Simulation summary

We ran PBE+D3(BJ) on MgCu2 in I4/mmm (uniaxial strain ε = -1.5% along [100]) and found that its DOS within ~0.2 eV of E_F is 0.303 states/eV per atom, its mean Fermi speed is 10.69 10⁵ m/s and its uniaxial tensile stress (negative in compression) is 0.799 GPa. When Cs2YAgF6 in Fm-3m ((110) biaxial strain, ε = +1.5%) is calculated with DFT-PBE, the effective mass of electrons is 0.57 mₑ. We ran optB86b-vdW on ZrSnS3Se in P3m1 (remark: doubtful: it includes the strain energy of another functional's geometry) and found that its ΔH_f is -1.09 eV per atom. We ran DFT-PBE on zinc-blende GaAs in F-43m (+1.5% biaxial strain in the (110) plane, other dimensions held) and found that its softest optical mode frequency at q = 0 (negative if unstable) is 240.4 cm^-1. When BaSrPd4Sb4 in C2/m (on the lattice of BaSrPd4As4) is calculated with DFT-r2SCAN, the theoretical band-gap energy is 0.00 eV. When Sr2HfRuO6 in I4/m is calculated with DFT-r2SCAN, the DOS within ~0.2 eV of E_F is 0.267 states/eV per atom, the spin polarization near the Fermi level is -100 % and the largest on-site spin moment is 1.447 μB. We ran rev-vdW-DF2 on MoSeTe in Imm2 (Imm2 chemical order, 65% hetero-pairs) and found that its calculated density is 7.282 g/cm3, its nearest-neighbor distance averaged over all atoms is 2.603 Å, its lattice constant a is 3.419 Å, its b is 27.38 Å and its c lattice constant is 5.896 Å. When β-Si3N4 in P63/m (uniaxial strain ε = +2.4% along [0001]) is calculated with DFT-PBE, the lattice constant a is 7.628 Å, the c lattice constant is 2.996 Å, the calculated density is 3.087 g/cm3, the nearest-neighbor distance averaged over all atoms is 1.744 Å, the minimum first-shell coordination distance d_min of Si is 1.742 Å and the d_max from Si to its first coordination shell is 1.766 Å. When unstrained Si3N4 (β, P63/m) is measured, a = 7.608, c = 2.91 Å and the density is 3.1 g/cm³ (ceramic, hot-pressed). When InAg3O2 in R-3m is calculated with DFT-PBE, the average volume per atom is 20.1 Å³/atom. When TaRu3 in Pm-3m (uniaxial strain ε = +1.5% along [110]) is calculated with LAK, the DOS within ~0.2 eV of E_F is 1.116 states/eV per atom and the mean Fermi speed is 4.748 10⁵ m/s. We ran AM05 on CdMnSe2 in Pm ((100) biaxial strain, ε = +3%) and found that its largest on-site spin moment is 4.171 μB. When Sr2CaMoO6 in Fm-3m is calculated with DFT-PBEsol (remark: without LO-TO splitting), the highest-frequency Γ mode without LO–TO splitting is 856 cm^-1. When SnGa4Se7 in Pc is calculated with DFT-PBEsol, the average volume per atom is 26.2 Å³/atom. When it is measured, the volume is 26.25 Å³/atom (293 K, diffraction). We ran DFT-PBE on MnGe4Se2Te3 in I4mm (uniaxial strain ε = +2% along [001]) and found that its lattice constant a is 4.123 Å, its c lattice constant is 30.02 Å, its calculated density is 5.767 g/cm3, its nearest-neighbor distance averaged over all atoms is 2.778 Å, its minimum first-shell coordination distance d_min of Ge is 2.607 Å and its d_max from Ge to its first coordination shell is 3.475 Å. We ran GW (G0W0@PBE) on zinc-blende GaN in F-43m (+1.5% uniaxial strain along [001]) and found that its theoretical band-gap energy is 2.34 eV. Measurements on unstrained GaN (cubic, F-43m) find a band gap of 3.3 eV. We ran PBE+D3(BJ) on ordered Hf0.75Zr0.25S2 in C2/m (uniaxial strain ε = +0.8% along [001]) and found that its average volume per atom is 21.8 Å³/atom. We ran DFT-PBE on Ge3Si3N8 in Pm (+1% uniaxial strain along [001]) and found that its theoretical band-gap energy is 3.05 eV. When GeHf3O8 in Pmmm is calculated with rSCAN (remark: doubtful: it includes the strain energy of another functional's geometry), the ΔH_f is -3.22 eV per atom. When ordered Ga0.5In0.5N in Cm is calculated with DFT-PBE (remark: doubtful), the m_h* (harmonic average over directions) is 0.702 mₑ. We ran DFT-PBE on a 2D form of MoSTe (uniaxial ε = -1% along the shortest lattice translation) (remark: doubtful) and found that its electron affinity χ is 4.82 eV. We ran DFT-PBE on Mn3Al in Fm-3m (remark: not the ground state) and found that its total magnetic moment per atom is 0.72 μB/atom. When MgBi in P-6m2 (+2% biaxial strain parallel to (0001), zero out-of-plane strain) is calculated with DFT-PBEsol (remark: without LO-TO splitting), the highest-frequency Γ mode without LO–TO splitting is 185 cm^-1. When ordered Si0.5Ge0.5 in P63/mmc is calculated with PET-OMat-S (machine-learned potential), the average volume per atom is 21.9 Å³/atom. We ran rev-vdW-DF2 on SnPtS2Se2 in P3m1 (+1.12% shear strain between [11-20] and [0001]) and found that its nearest-neighbor distance averaged over all atoms is 2.555 Å, its minimum first-shell coordination distance d_min of Sn is 2.614 Å and its d_max from Sn to its first coordination shell is 2.701 Å.